DFT-r2SCAN predicts that HfNiP (P-6m2) (-1.2% biaxial strain in the (0001) plane) has an electronic density of states near the Fermi level (within about 0.2 eV) of 0.496 states/eV per atom, a mean Fermi speed of 4.572 10⁵ m/s, an energy relative to the unstrained structure of 5.291 meV atom⁻¹ and a ⟨σ<sub>∥</sub>⟩ (tension positive) of -5.321 GPa.
DFT-HSE06 predicts that Ba2Cd2Au4ZnCu (C222) has a calculated VBM–CBM gap of 0.00 eV.
Experiment gives SrF2 (Fm-3m) a shear modulus of 35 GPa (cubic, 293 K, polycrystal average from single-crystal data), a Young's modulus of 90 GPa (cubic, polycrystal, 293 K), a C11 of 124 GPa, a C12 of 45 GPa, a C44 of 31.7 GPa (single crystal) and a Poisson's ratio of 0.29. PET-OMAD-S (machine-learned potential) predicts that cubic strontium fluoride has a G<sub>VRH</sub> of 35.47 GPa, an E<sub>VRH</sub> of 91.75 GPa, a single-crystal elastic constant C11 of 127.7 GPa, a single-crystal elastic constant C12 of 47.17 GPa, a single-crystal elastic constant C44 of 32.60 GPa and a VRH Poisson's ratio of 0.293.
DFT-HSE06 gives Ti<sub>2</sub>Ag<sub>4</sub>Ni<sub>2</sub>B (I4/mmm) a calculated VBM–CBM gap of 0.00 eV.
In the lab, unstrained NbAs (non-centrosymmetric body-centred tetragonal (NbAs type), I41md) shows a highest zone-centre phonon of 268.2 cm⁻¹ (single crystal, 300 K, polarized micro-Raman). rev-vdW-DF2 gives NbAs (I41md) (+5.4% shear strain between [100] and [001]) (remark: without LO-TO splitting) a top zone-centre optical mode of 274 1/cm.
MACE-MPA-0 (machine-learned potential) gives Ca2CdO3 (P-3m1) an average volume per atom of 13.9 A^3/atom.
rev-vdW-DF2 gives ordered Sn<sub>0.5</sub>Si<sub>0.5</sub>Se<sub>2</sub> (I-4) a calculated direct band gap of 1.245 eV.
DFT-HSE06 gives ordered Sr<sub>0.5</sub>Ca<sub>0.5</sub>O (P4/mmm) a calculated VBM–CBM gap of 4.89 eV.
PET-MAD-S 1.6 (machine-learned potential) gives Mg<sub>2</sub>CuInS<sub>4</sub> (I-42m) (remark: without LO-TO splitting) a top zone-centre optical mode of 357 1/cm.
As measured, La2MnNiO6 (double perovskite) has an ordered moment of 3 μB (ceramic, for Mn, neutron diffraction). HISS gives rhombohedral La2MnNiO6 (R-3) a highest spin magnetic moment among all atomic sites of 2.829 Bohr magnetons.
DFT-r2SCAN predicts that LaNi2P2 (I4/mmm) (on the lattice of ZrNi2P2) (remark: without LO-TO splitting) has a top zone-centre optical mode of 425 1/cm.
DFT-PBEsol predicts that TiCu<sub>4</sub>Al<sub>3</sub> (I4/mmm) (remark: without LO-TO splitting) has a top zone-centre optical mode of 337 1/cm.
HSEsol predicts that Al<sub>4</sub>LaY (F-43m) has a calculated VBM–CBM gap of 0.00 eV.
HISS gives LaCoPoO<sub>6</sub> (P312) (+1.5% biaxial strain in the (0001) plane) a calculated direct band gap of 3.811 eV.
HSE06+D3(BJ) gives 2H-vanadium ditelluride (remark: without LO-TO splitting) a top zone-centre optical mode of 334 1/cm.
DFT (LDA) gives Al<sub>4</sub>NP<sub>2</sub>As (P-4m2) a lowest optical-branch frequency at the BZ center (negative for an imaginary mode) of 86.50 1/cm.